First-principles data

compound; symmetry; system; method; remark; result; observed
Zr5AgHg2; I4/mcm; v_Hg⁰ center, Hg-rich; DFT-r2SCAN; -; energy of formation 2.6 eV; -
Pt4Sn; I4/m; -; DFT-r2SCAN; -; "mass per unit volume 18.45 g cm⁻³; cohesive energy 5.39 eV/atom; Fermi-level density of states 0.632 per eV per atom"; -
Ta35MoN18; Cm; -; DFT-r2SCAN; -; "G 157 GPa; tensile modulus 401 GPa"; -
Ca2HfO4; P4122; -; a hybrid's calculation of manganese's light (HSE06 ΔSCF on r2SCAN+U's structure, scaled to measurement); -; emission energy Eem of Mn²⁺ 1.95 eV; -
LiY(CN2)2; Pbcn; -; r2SCAN+rVV10; -; volume per atom 13 Å3/atom; -
Ni8Cu3Ga4Sn2Ge2; R-3m; -; DFT-r2SCAN; -; "G 53 GPa; tensile modulus 141 GPa"; -
Ta2Au6Al; C2/m; -; DFT-r2SCAN; -; incompressibility 182 GPa; -
(0001) Ba5Ru2O9Cl2 surface; P63/mmc; -; r2SCAN+rVV10; -; ionization energy 4.7 eV; -
Bi24O37; P1; -; DFT-r2SCAN; -; volume per atom 17 Å3/atom; -
(201) Ca7Mn16BeAs16 surface; Cm; -; DFT-r2SCAN; -; surface formation energy 0.6 J m-2; -
Cs2SiSe4; C2/m; -; HSEsol; -; formation enthalpy -1.0 eV/atom; -
MgGe8Te2; P-3m1; -; r2SCAN+rVV10; -; net magnetic moment μ 0.0 Bohr magnetons per atom; -
PbV2O7; P21/c; -; r2SCAN+U; -; computed lowest direct bandgap 2.72 eV; -
(120) W31N48 surface; Amm2; -; DFT-r2SCAN; -; surface formation energy 2.1 J m-2; -
Mn3O2(TeO3)2; C2/m; -; r2SCAN+U+rVV10; -; incompressibility 58 GPa; -
6H-SiC; P63mc; (10-10) surface; r2SCAN+rVV10; -; surface formation energy 3.8 J m-2; SiC (hexagonal, P63mc): mean surface energy = 3 J/m²
Er4WN4; P4/nmm; -; DFT-r2SCAN; -; formation enthalpy -1.8 eV/atom; -
Li2PdGeO4; Pnnm; -; DFT-r2SCAN; -; "mass per unit volume 5.59 g cm⁻³; E_compound − E_competing phases 217 meV atom⁻¹; cohesive energy 4.32 eV/atom"; -
Ba3SrC6; P-1; -; r2SCAN+rVV10; -; incompressibility 56 GPa; -
Ba3PbSn4O12; P4mm; -; DFT (LDA); -; incompressibility 158 GPa; -
CsLuAu2Sb2; P-3m1; -; DFT-r2SCAN; -; formation enthalpy -0.7 eV/atom; -
Zr4Pt13Au3; C2/m; -; DFT-r2SCAN; -; volume per atom 16 Å3/atom; -
Li2CaLuMgAlN4; P21/m; -; DFT-HSE06; -; computed energy gap 3.0 eV; -
La3Lu2Al3O12; Ia-3d; (110) surface; DFT-r2SCAN; perhaps lowered by a distortion; surface formation energy 2.1 J m-2; -